Simulation summary

[GGA-PBEsol] Ti12In2GaSn (space group P-6m2): volume = 17.0 Å³/atom
[GGA-PBE] SnGeSi4O12 (space group C2): volume = 13.9 Å³/atom
[GGA-PBEsol] Mg3Co5O8 (space group Pm) (remark: not the ground state): volume = 11.1 Å³/atom
[GGA-PBE] SnSi3C4 (space group P-43m): energy of formation = 0.08 eV/atom
[HSE] RuFeCTe (space group Pmn21) (remark: not the ground state): net moment = 0.59 μB/atom
[PBE0] α-germanium telluride (space group R3m): computed smallest direct gap = 1.351 eV
[PBE+D3(BJ)] CuSn5O6 (space group P4mm): computed band gap = 0.00 eV
[DFT-LDA] Na3Sb (space group Pmm2), at 4 GPa: volume = 23.0 Å³/atom; vs measured: Na3Sb (P63/mmc) at ambient pressure: volume 29.48 Å³/atom (diffraction)
[r2SCAN+rVV10] Ca3In2As4 (space group Pnnm) (remark: doubtful: it includes the strain energy of another functional's geometry): energy of formation = -1.02 eV/atom
[GGA-PBEsol] RhCo (space group P-6m2), biaxially strained by +0.5% in the (11-20) plane: density of states at the Fermi level = 1.135 states/eV per atom, mean Fermi velocity = 3.609 10⁵ m/s, spin polarisation near the Fermi level = -10.31 %, largest spin moment on one atom = 1.926 μB, energy relative to the unstrained cell = 0.831 meV/atom, mean in-plane stress, positive in tension = 2.398 GPa
[GGA-PBEsol] TiBiSc2O6 (space group R3), cell parameters taken from TiBiFe2O6: largest spin moment on one atom = 0.271 μB
[DFT-LDA] PbGeO2 (space group Cmc21) (remark: doubtful): hole mass (harmonic mean over directions) = 2.037 m_e